Simulation summary

IrSn4 [Ccce], (010) surface, 23.0 Å film by HISS → computed bandgap 0.00 eV [observed: bulk IrSn4 (I41/acd): band gap 0 eV (a metal, no gap)]
CaTiN2 [Pmmn, orthorhombic], (100) surface plane, film thickness 7.2 Å by HISS → computed bandgap 3.02 eV
Rb2LaOsO6 [Fm-3m, cubic], (110) surface plane, film thickness 6.0 Å by DFT-r2SCAN → computed bandgap 0.00 eV
HfNb2Ge, (001) film, about 8 Å thick (on the ordered crystal's own axes) by HSE12s → computed bandgap 0.00 eV
ordered ZnSe0.4Te0.6 [Imm2, orthorhombic] by DFT-PBEsol → computed bandgap 0.89 eV
SrPt2Ge [P6_3/mmc, hexagonal], (11-20) surface plane, film thickness 10.8 Å by DFT-r2SCAN → computed bandgap 0.00 eV
BaSrCdAs2 [Cmc2_1, orthorhombic], (010) surface plane, film thickness 8.7 Å by PBEsol+D3(BJ) → computed bandgap 0.83 eV
MgSc4Ag5 [P4/mmm, tetragonal] by DFT-r2SCAN → computed bandgap 0.00 eV
SnSe [P2_1/m, monoclinic] by rev-vdW-DF2 → computed bandgap 0.22 eV [observed: SnSe (B29, Pnma): band gap 0.88 eV]
SrScIn, (100) slab, roughly 7 angstroms thick, using the ordered phase's crystallographic axes by HSEsol → computed bandgap 0.00 eV
ordered CdSe0.5Te0.5 [Cm, monoclinic], (010) surface plane, film thickness 6.7 Å by HISS → computed bandgap 2.74 eV
In7GaSe8 [R3m], sheet, 2 layers by HSE06+D3 → computed bandgap 1.83 eV
CaV2O6 [C2/c, monoclinic], (001) surface plane, film thickness 8.3 Å by DFT-HSE06 → computed bandgap 4.28 eV
Ti6RuCu5 [Cmm2, orthorhombic], (010) surface plane, film thickness 13.1 Å by r²SCAN+rVV10 → computed bandgap 0.00 eV
Ca2PtO4 [Pbam] by evGW0@r²SCAN → computed bandgap 3.15 eV
TaSn2S4Se2 [C2/m, monoclinic] by HSE06+D3(BJ) → computed bandgap 0.00 eV
AuGaSe2 [P42/m], (101) surface, 13.2 Å film by HSEsol → computed bandgap 3.03 eV
Ba4GeTeI2 [P2/m, monoclinic] by SCAN (remark: doubtful: the gap is so narrow that the bands may be crossed or inverted) → computed bandgap 0.13 eV
ordered Rb0.8K0.2F [I4/m, tetragonal], (100) surface plane, film thickness 8.8 Å by DFT-HSE06 → computed bandgap 6.31 eV
CuInSn [P4_2/mmc, tetragonal], (101) surface plane, film thickness 10.9 Å by DFT-PBEsol → computed bandgap 0.00 eV
Mo5Pt4 [I4/mmm, tetragonal], (110) surface plane, film thickness 11.8 Å by HISS → computed bandgap 0.00 eV
Au2Sn3 [R-3c, rhombohedral], (10-11) surface plane, film thickness 5.9 Å by DFT-HSE06 → computed bandgap 0.00 eV
Ag3InSn2 [Cmcm, orthorhombic], (010) surface plane, film thickness 12.8 Å by DFT-r2SCAN → computed bandgap 0.00 eV
Y8Ti [I4/mmm], (100) surface, 10.4 Å film by DFT-HSE06 → computed bandgap 0.00 eV
Ba2AuN [R3m, rhombohedral], (11-20) surface plane, film thickness 7.9 Å by DFT-HSE06 → computed bandgap 1.38 eV
Cd2Si2Sb3As [C2] by GLLB-SC → computed bandgap 0.64 eV
SrSi2-type BaSi2, (001) surface plane, film thickness 15.0 Å by DFT-HSE06 (remark: doubtful: so small a gap may close between the k-points) → computed bandgap 0.02 eV [observed: bulk BaSi2 (phase not stated): band gap 1.3 eV (approximate value)]
NiB4 [R-3m, rhombohedral], (11-20) surface plane, film thickness 8.7 Å by DFT-HSE06 → computed bandgap 0.00 eV
hexagonal GaP, (11-20) surface plane, film thickness 5.7 Å by HSE06@PBE → computed bandgap 1.81 eV [observed: GaP (P63mc): band gap 2.19 eV (nanostructure, film, 10 K, photoluminescence excitation)]
La2ZnIrO6 [P2_1/c, monoclinic], (010) surface plane, film thickness 5.7 Å by HSE12s → computed bandgap 2.02 eV
TiNb [P4/mmm, tetragonal] by vdW-DF-cx → computed bandgap 0.00 eV
Al3GaTeSeS2 [Pm, monoclinic] by DFT-HSE06 → computed bandgap 2.17 eV